First-principles data

With r²SCAN+U, we obtain for K$_{4}$Cu$_{2}$O$_{3}$ [P$\bar{1}$, No. 2] (temperature: 300) a κ$_{ph}$ ∥ c (300 K, BTE, r2SCAN with Hubbard U) of 0.73 W m⁻¹ K⁻¹. Calculations on inverse spinel Mg$_{2}$SnO$_{4}$ [Imma, No. 74] with r²SCAN yield a mean atomic volume of 11.5 Å^3/atom. With r²SCAN, we obtain for Cr$_{2}$Nb$_{8}$Mo$_{4}$O$_{7}$ [P4/mmm, No. 123] a mean atomic volume of 13.1 Å^3/atom. Calculations on chalcopyrite ZnGeN$_{2}$ with r²SCAN+rVV10 yield a bulk modulus of 192 GPa. Calculations on CsAlSi$_{7}$Te$_{12}$ [P1, No. 1] with GGA-PBEsol yield a mass density of 3.40 g/cm³ and an energy above the convex hull of competing phases of 42 meV per atom. Calculations on Li$_{7}$Si$_{2}$B$_{18}$ [Amm2, No. 38] with time-dependent r²SCAN yield a position of the main maximum of −Im(1/ε) in TD-DFT of 20.1 eV. With Boltzmann equation in r²SCAN, we obtain for MgNb$_{6}$O$_{16}$ [P1, No. 1] (temperature: 300) an avg. lattice thermal conductivity (LTC) at 300 K with the r2SCAN meta-GGA of 2.04 W m⁻¹ K⁻¹, a r2SCAN BTE phonon thermal conductivity κ$_{ph}$ in the direction of poorest heat conduction at 300 K of 1.48 W m⁻¹ K⁻¹, a κ$_{L}$ anisotropy (max/min) at 300 K from the r²SCAN phonon BTE of 1.73, a r2SCAN average phonon linewidth-to-frequency ratio at 300 K of 4.7 % and a Wigner coherence term as a fraction of the total lattice thermal conductivity at 300 K (r2SCAN, Boltzmann transport) of 36.89 %. Calculations on Ni$_{5}$SiTe$_{2}$ [I4/mmm, No. 139] with r²SCAN yield a room-temperature resistivity of 37.0 micro-ohm cm. With r²SCAN, we obtain for Zr$_{2}$S [P6$_{3}$/mmc, No. 194] a width of the photon-energy range with indefinite permittivity of 0.00 eV, a C* value in CIELAB colour space of 10, a L* value of 76, an a* (+ red, − green) of -4, a b* component in CIE L*a*b* color space of 9 and a minimum plasma energy over polarizations of 2.55 eV. In the lab, GaAl3O6 (alloy, R-3c) shows a band gap of 7.88 eV (film, XPS energy-loss onset). Calculations on GaAl3O6 [R-3] with r²SCANh yield a calculated energy band gap of 6.89 eV. With r²SCANh, we obtain for Li5Sc4TiIr4TlSn5 [I-4] a calculated band gap including spin-orbit coupling of 1.48 eV, a mass density of 8.91 g/cm³ and an energy above the convex hull of competing phases of 6 meV per atom. Calculations on FeAu2AlO4 [C2/m] with r²SCAN+U yield a shear modulus G of 63 GPa and a modulus of elasticity of 170 GPa. With r²SCAN+rVV10, we obtain for LuCuZnTe$_{3}$ [R3m, No. 160] a shear modulus G of 26 GPa and a modulus of elasticity of 67 GPa. With r²SCAN, we obtain for the Be$_{2}$Si$_{2}$C$_{3}$ (11$\bar{2}$0) surface [R3m, No. 160] a surface energy σ of 2.74 J/m2. Calculations on Al$_{3}$AsSe$_{3}$ [R3m, No. 160] (temperature: 300) with r²SCAN+rVV10 yield a largest principal value of the r2SCAN BTE lattice thermal conductivity tensor at 300 K of 16.26 W m⁻¹ K⁻¹, an average lattice thermal conductivity κ$_{L}$ at 300 K without isotope scattering (Boltzmann transport equation, r2SCAN) of 15.70 W m⁻¹ K⁻¹, a four-phonon scattering rate of heat-carrying phonons normalized to their total rate at 300 K (Boltzmann equation, r2SCAN functional) of 5.7 %, a mean free path above which phonons carry half of the heat at 300 K (Boltzmann transport, r²SCAN) of 105.1 nm, a phononic thermal conductivity κ$_{ph}$ parallel to the crystallographic a axis at 300 K from the BTE at the r2SCAN level of 14.26 W m⁻¹ K⁻¹ and a b-axis κ$_{l}$ at T = 300 K obtained by solving the BTE with the r²SCAN functional of 14.26 W m⁻¹ K⁻¹. With Meep, on r²SCAN with the gap of HSE06, we obtain for K2GaAlSe4 [C2/c] a wire-grid extinction ratio (ER) at λ = 193 nm of 36.1 dB and a transmittance of the wire-grid polariser at a wavelength of 193 nm of 23 %.